{"formula": "Pt1 Sn1 Te4", "sg": "P2/m, monoclinic", "case": "-2.4% uniaxial strain along [010]", "xc": "GGA-PBE", "cell volume per atom [Å^3/atom]": 29.4}
{"formula": "Ba2 O6 Ti1 Zr1", "sg": "P4mm, tetragonal", "case": "+1.5% biaxial strain in the (110) plane", "xc": "rigid-ion Morse (force field)", "remark": "doubtful", "cell volume per atom [Å^3/atom]": 14.1}
{"formula": "In2Ga3As5", "sg": "C2", "case": "-1.2% uniaxial strain along [100]", "xc": "PBE+D3", "cell volume per atom [Å^3/atom]": 25.7}
{"formula": "B2 TiCu", "xc": "GGA-PBE", "cell volume per atom [Å^3/atom]": 14.7, "experimental value": "TiCu (P4/mmm): volume 14.08 Å³/atom (diffraction)"}
{"formula": "antifluorite disodium telluride", "xc": "r²SCAN+rVV10", "cell volume per atom [Å^3/atom]": 31.8, "experimental value": "volume 32.42 Å³/atom (diffraction)"}
{"formula": "HfTiN2", "sg": "P4/mmm", "case": "+3% biaxial strain in the (001) plane", "xc": "PET-OMat-S (machine-learned potential)", "cell volume per atom [Å^3/atom]": 11.3}
{"formula": "S2 Sc1 Tl1", "sg": "P6_3/mmc, hexagonal", "case": "-1.2% biaxial strain in the (10-10) plane", "xc": "TPSS", "cell volume per atom [Å^3/atom]": 22.8}
{"formula": "Fe1 Mn2 Ni3", "sg": "Cmmm, orthorhombic", "xc": "DFT-LDA", "cell volume per atom [Å^3/atom]": 10.1}
{"formula": "Hg1 K2 Se4 Si1", "sg": "I-4, tetragonal", "xc": "PET-MAD-S 1.6 (machine-learned potential)", "cell volume per atom [Å^3/atom]": 30.1}
{"formula": "Pt3Al7", "sg": "Im-3m", "xc": "EAM (force field)", "cell volume per atom [Å^3/atom]": 16.8}
{"formula": "Nb1 Ta3", "sg": "Cmmm, orthorhombic", "xc": "WC", "cell volume per atom [Å^3/atom]": 17.7}
{"formula": "Ag1 Gd1 Pt2 Zn2", "sg": "Imm2, orthorhombic", "case": "+2.4% biaxial strain in the (001) plane", "xc": "GGA-PBE", "cell volume per atom [Å^3/atom]": 18.1}